First-principles data

formula & symmetry & system & method & remark & result & observed \\
\hline
YAgS2 & P212121 & - & HSE06 hybrid DFT & - & calculated widest band gap in the vicinity of the Fermi level 2.570 eV; calculated energy separation between the highest filled and lowest empty states 2.570 eV & - \\
Ge1 Li2 S4 Zn1 & Pc & Ga substituting for Ge, on 1 of 4 sublattice sites & r2SCAN+rVV10 & - & calculated widest band gap in the vicinity of the Fermi level 3.015 eV; calculated energy separation between the highest filled and lowest empty states 0.000 eV & undoped Ge1 Li2 S4 Zn1 (β, monoclinic, Pc): band gap 3.49 eV \\
α-P$_{3}$N$_{5}$ & C2/c & point defect Ge$_{\mathrm{P}}$ (site 1 of 2), 1 of 12 replaced & r2SCANh & - & calculated widest band gap in the vicinity of the Fermi level 4.145 eV; calculated energy separation between the highest filled and lowest empty states 0.509 eV; net magnetic moment of the simulation cell (spin only) 1 μ_B; maximum atom-resolved spin moment 0.234 μ_B & P3N5 (amorphous): optical gap 5.1 eV (film, approximate value) \\
Ga2PAs & Pmc21 & Al substituting for Ga (site 4 of 4), 6.25% Al & DD-RSH-CAM+SOC & - & calculated widest band gap in the vicinity of the Fermi level 1.916 eV; calculated energy separation between the highest filled and lowest empty states 1.916 eV & undoped GaP0.5As0.5 (alloy, F-43m): band gap 2.05 eV \\
ordered Cs$_{0.5}$K$_{0.5}$ClF & I4mm & neutral point defect K$_{\mathrm{Cs}}$, supercell of 30 atoms & r2SCAN meta-GGA & - & calculated widest band gap in the vicinity of the Fermi level 3.254 eV; calculated energy separation between the highest filled and lowest empty states 3.254 eV & - \\
ordered Sc$_{0.125}$In$_{0.875}$N & C2/m & point defect O$_{\mathrm{N}}$ (site 1 of 4), 1 of 16 replaced & r2SCAN+rVV10 & - & calculated widest band gap in the vicinity of the Fermi level 0.552 eV; calculated energy separation between the highest filled and lowest empty states 0.000 eV & - \\
ordered In$_{0.625}$Al$_{0.375}$As & P222 & - & WC & - & calculated widest band gap in the vicinity of the Fermi level 0.321 eV; calculated energy separation between the highest filled and lowest empty states 0.321 eV & - \\
TiBi$_{2}$FeO$_{6}$ & R3 & neutral point defect v$_{\mathrm{Bi}}$ (site 2 of 2), supercell of 30 atoms & HSE06 hybrid DFT & doubtful & calculated widest band gap in the vicinity of the Fermi level 3.084 eV; calculated energy separation between the highest filled and lowest empty states 3.084 eV & - \\
hexagonal GaP & - & point defect Re$_{\mathrm{Ga}}$, with 5.56% rhenium & DFT-LDA & doubtful & calculated widest band gap in the vicinity of the Fermi level 0.337 eV & GaP (wurtzite, P63mc): band gap 2.13 eV (nanostructure, 4 K) \\
ordered Sc$_{0.4}$Ga$_{0.2}$Al$_{0.4}$N & R$\bar{3}$m & point defect C$_{\mathrm{N}}$ (next to 3 Ga and 3 Sc), with 5% carbon & MS1 & - & calculated widest band gap in the vicinity of the Fermi level 1.496 eV; calculated energy separation between the highest filled and lowest empty states 0.000 eV & - \\
Cs$_{5}$CuO$_{2}$Te & P4/mmm & neutral point defect v$_{\mathrm{Cu}}$, supercell of 36 atoms & DFT (PBEsol) & - & calculated widest band gap in the vicinity of the Fermi level 0.831 eV; calculated energy separation between the highest filled and lowest empty states 0.000 eV & - \\
K2Al2O3F2 & C2/m & - & DD-RSH-CAM & - & calculated widest band gap in the vicinity of the Fermi level 9.010 eV; calculated energy separation between the highest filled and lowest empty states 9.010 eV & - \\
Sc$_{4}$Al$_{3}$N$_{7}$ & Cm & neutral point defect v$_{\mathrm{Al}}$ (site 3 of 3), supercell of 42 atoms & HISS & doubtful: the moment doesn't fit the electron count, so bands are partly filled on this k-mesh & calculated widest band gap in the vicinity of the Fermi level 0.621 eV; calculated energy separation between the highest filled and lowest empty states 0.000 eV; net magnetic moment of the simulation cell (spin only) 1.5 μ_B; maximum atom-resolved spin moment 0.635 μ_B & - \\
MoTe$_{2}$ & - & vanadium substitutional on Mo in a sheet, 1 of 12 replaced & r2SCAN meta-GGA & - & calculated widest band gap in the vicinity of the Fermi level 1.047 eV; calculated energy separation between the highest filled and lowest empty states 0.000 eV & - \\
Ba3Mg2Cu2Sb4 & P-3m1 & La substituting for Ba (12-fold site), 1 in 12 & HSE06 hybrid DFT & - & calculated widest band gap in the vicinity of the Fermi level 0.422 eV; calculated energy separation between the highest filled and lowest empty states 0.000 eV & - \\
ordered In$_{0.25}$Ga$_{0.5}$Al$_{0.25}$As & I$\bar{4}$2m & point defect S$_{\mathrm{As}}$, 1 of 16 replaced & HSE06 hybrid DFT & - & calculated widest band gap in the vicinity of the Fermi level 1.120 eV; calculated energy separation between the highest filled and lowest empty states 0.000 eV & - \\
Ag$_{2}$HgSiS$_{3}$Se & Cm & point defect Al$_{\mathrm{Si}}$, 1 of 4 replaced & HSE06 hybrid DFT & - & calculated widest band gap in the vicinity of the Fermi level 1.390 eV; calculated energy separation between the highest filled and lowest empty states 0.000 eV & - \\
ordered Mg$_{0.25}$Zn$_{0.75}$O & P2$_{1}$/m & point defect F$_{\mathrm{O}}$ (next to 3 Mg and 3 Zn), 1 of 16 replaced & mBJ & - & calculated widest band gap in the vicinity of the Fermi level 3.058 eV; calculated energy separation between the highest filled and lowest empty states 0.000 eV & Mg0.25Zn0.75O (alloy, P63mc): band gap 3.83 eV (film, optical absorption) \\
Sr$_{3}$InCrO$_{6}$ & R$\bar{3}$c & point defect Cd$_{\mathrm{In}}$, 1 of 4 replaced & DD-RSH-CAM & not the ground state; doubtful: the run may have ended in a false, metastable or unconverged electronic or spin state & calculated widest band gap in the vicinity of the Fermi level 4.098 eV; calculated energy separation between the highest filled and lowest empty states 0.000 eV; maximum atom-resolved spin moment 2.662 μ_B & - \\
ordered Hf$_{0.25}$Zr$_{0.25}$Ti$_{0.5}$Se$_{2}$ & - & point defect S$_{\mathrm{Se}}$ (next to 2 Ti and 1 Zr) in a sheet, 1 of 32 replaced & HSE12 & - & calculated widest band gap in the vicinity of the Fermi level 0.914 eV; calculated energy separation between the highest filled and lowest empty states 0.914 eV & - \\
MnZnF$_{4}$ & Pnc2 & neutral point defect Mn$_{\mathrm{i}}$, supercell of 24 atoms & HSE06 hybrid DFT & not the ground state & calculated widest band gap in the vicinity of the Fermi level 3.880 eV; calculated energy separation between the highest filled and lowest empty states 3.880 eV; net magnetic moment of the simulation cell (spin only) 25 μ_B; maximum atom-resolved spin moment 4.442 μ_B & - \\
Al$_{4}$As$_{6}$GaIn & P3m1 & - & HSE06 hybrid DFT & - & calculated widest band gap in the vicinity of the Fermi level 1.389 eV; calculated energy separation between the highest filled and lowest empty states 1.389 eV & - \\
ordered Sn$_{0.1875}$Si$_{0.3125}$Ge$_{0.5}$ & I$\bar{4}$ & point defect Sb$_{\mathrm{Si}}$ (site 3 of 3), 1 of 10 replaced & r2SCAN-L & - & calculated widest band gap in the vicinity of the Fermi level 0.305 eV; calculated energy separation between the highest filled and lowest empty states 0.000 eV & - \\
WMoSe4 & P-6m2 & neutral Mo interstitial, 24-atom cell & MS1 & doubtful: the moment doesn't fit the electron count, so bands are partly filled on this k-mesh & calculated widest band gap in the vicinity of the Fermi level 0.260 eV; calculated energy separation between the highest filled and lowest empty states 0.000 eV & Mo0.5W0.5Se2 (monolayer, P63/mmc): optical gap 1.63 eV (monolayer, 12 K, photoluminescence) \\